Computed values

HfTi<sub>4</sub>NbN<sub>6</sub> [Pm] by rVV10 → density of electronic states g(E) within roughly 0.4 eV on either side of the Fermi level 0.414 states/eV per atom
InAl3N3P [P3m1] by PBEsol → density of electronic states g(E) within roughly 0.4 eV on either side of the Fermi level 0.077 states/eV per atom
La<sub>2</sub>RuIrP<sub>2</sub>O<sub>2</sub> [P-4m2], Vac<sub>P</sub><sup>0</sup>, 32-atom supercell by vdW-DF2 → density of electronic states g(E) within roughly 0.4 eV on either side of the Fermi level 0.193 states/eV per atom
Zr<sub>3</sub>V<sub>2</sub>C<sub>5</sub> [C2/m], N<sub>C</sub> (next to 3 V and 3 Zr), 1/15 substitution by r2SCAN+D3(BJ) → density of electronic states g(E) within roughly 0.4 eV on either side of the Fermi level 0.359 states/eV per atom
Zr<sub>3</sub>NbCu<sub>2</sub> [P4/mmm], Ta<sub>Nb</sub>, 1/4 substitution by PBEsol → density of electronic states g(E) within roughly 0.4 eV on either side of the Fermi level 1.131 states/eV per atom
LaYSbO2 [I4mm], neutral La-on-Y antisite, 25-atom cell by r2SCAN+SOC → density of electronic states g(E) within roughly 0.4 eV on either side of the Fermi level 0.161 states/eV per atom
Ag<sub>2</sub>La<sub>4</sub>HgSn [Pmmm], Cd<sub>Ag</sub> (site 2 of 2), Cd doping level: 25% by r2SCAN+rVV10 → density of electronic states g(E) within roughly 0.4 eV on either side of the Fermi level 0.940 states/eV per atom
YZr<sub>3</sub>N<sub>4</sub> [Cmmm], Vac<sub>Zr</sub><sup>0</sup> (site 1 of 2), 32-atom supercell by LDA → density of electronic states g(E) within roughly 0.4 eV on either side of the Fermi level 0.232 states/eV per atom
TiIrAl3 [Pm-3m], neutral H interstitial, 30-atom cell by LDA → density of electronic states g(E) within roughly 0.4 eV on either side of the Fermi level 0.910 states/eV per atom, net spin magnetisation per cell 0.011 Bohr magnetons, maximum local spin moment 0.001 Bohr magnetons
Ga2AlN2P [P3m1] by TPSS → density of electronic states g(E) within roughly 0.4 eV on either side of the Fermi level 0.084 states/eV per atom
La<sub>3</sub>PdCu<sub>3</sub> [C2], Lu<sub>La</sub> (12-fold site), 1/15 substitution by PBEsol → density of electronic states g(E) within roughly 0.4 eV on either side of the Fermi level 0.829 states/eV per atom
LaZnSi [P-6m2], Ag<sub>Zn</sub>, 1/8 substitution by PBEsol → density of electronic states g(E) within roughly 0.4 eV on either side of the Fermi level 0.662 states/eV per atom
PdNiIn<sub>4</sub> [Fmmm] by r2SCAN+rVV10 → density of electronic states g(E) within roughly 0.4 eV on either side of the Fermi level 0.427 states/eV per atom
gamma′-trinickel aluminide [Pm-3m] by WC → density of electronic states g(E) within roughly 0.4 eV on either side of the Fermi level 0.940 states/eV per atom, spin polarization near the Fermi level -25.00 %, maximum local spin moment 0.263 Bohr magnetons; vs experiment: ordered moment = 0.075 μB (cubic Cu3Au type (L1_2), for Ni, magnetisation)
Sc6Te3SeS2 [C2/m] by r2SCAN → density of electronic states g(E) within roughly 0.4 eV on either side of the Fermi level 0.464 states/eV per atom
NbAu<sub>2</sub> [P6/mmm], Sc<sub>Nb</sub>, 1/9 substitution by HSE06 → density of electronic states g(E) within roughly 0.4 eV on either side of the Fermi level 0.255 states/eV per atom